First-principles data

| Formula | Space group | Case | observed | Functional | Remark | Result |
|---|---|---|---|---|---|---|
| Sc3Sn | Pm-3m | - | - | MACE-MPA-0 (machine-learned potential) | - | bulk modulus B 62 GPa |
| NbPdAg | I4mm | - | - | MACE-MPA-0 (machine-learned potential) | doubtful: the cell is unstable against strain in DFT | elastic tensor component C11 157.1 GPa; elastic tensor component C12 187.0 GPa; elastic tensor component C13 128.4 GPa; elastic tensor component C33 277.8 GPa; elastic tensor component C44 82.70 GPa |
| phi-AgIn2 | I4/mcm | - | a = 6.883, c = 5.615 Å (CuAl2 type) | DFT-r2SCAN | doubtful: the k-mesh, or the interpolation on it, may be too coarse | cell parameter a 6.854 angstrom; lattice constant c 5.733 angstrom |
| NiAgPd2Au2 | P3m1 | lattice fixed to that of NiAgPd2In2 | - | DFT-PBEsol | - | D(E) averaged from about 0.2 eV below to about 0.2 eV above E_F 1.081 states/eV per atom; spin polarisation of the electronic states near the Fermi level -58.23 %; largest on-site spin moment 0.451 μ_B |
| rutile vanadium dioxide | P42/mnm | applied [110]–[001] shear of +2.25% | - | PBEsol+SOC | - | D(E) averaged from about 0.2 eV below to about 0.2 eV above E_F 0.513 states/eV per atom; largest on-site spin moment 1.038 μ_B; largest absolute orbital contribution to an atom's magnetic moment 0.025 μ_B |
| skippenite (Bi2Se2Te) | R-3m | - | - | BEEF-vdW | - | onset energy of strong light absorption (abs. coeff. 10/μm) 1.326 eV; R at 589 nm 59.04 %; real refractive index (589 nm) 5.378; optical extinction coefficient at a wavelength of 589 nm 3.442; real refractive index (193 nm) 0.930; optical extinction coefficient at a wavelength of 193 nm 1.059 |
| Ca2MnCl6 | R-3 | - | - | DFT (LDA) | - | magnetic moment per atom 0.56 μB/atom |
| Li2PbMnCl6 | P-1 | ferromagnetic alignment | - | PBEsol+U | - | magnetic moment per atom 0.50 μB/atom |
| Cd3GeTe4 | Pm-3m | - | - | PET-OMat-S (machine-learned potential) | without LO-TO splitting | highest phonon wavenumber at q = 0 (without LO–TO splitting) 110 cm⁻¹ |
| Ta2In3 | P4/m | - | - | DFT-r2SCAN | - | bulk modulus B 126 GPa |
| Ga2Te5 (digallium pentatelluride) | Cmc21 | uniaxial strain ∥ [100]: +1.6%, transverse dimensions constant | Ga2Te5 (I4/m): smallest direct gap 1.36 eV (film, optical absorption corrected for scattering) | r2SCAN+D3(BJ) | - | calculated bandgap energy 0.84 eV |
| B1 lead(II) sulfide | - | (110) in-plane biaxial strain of +1%, no out-of-plane cell relaxation | - | DFT-r2SCAN | - | E(ε) − E(0) 2.082 meV per atom; mean in-plane stress σ_∥ (positive = tensile) 1.294 GPa |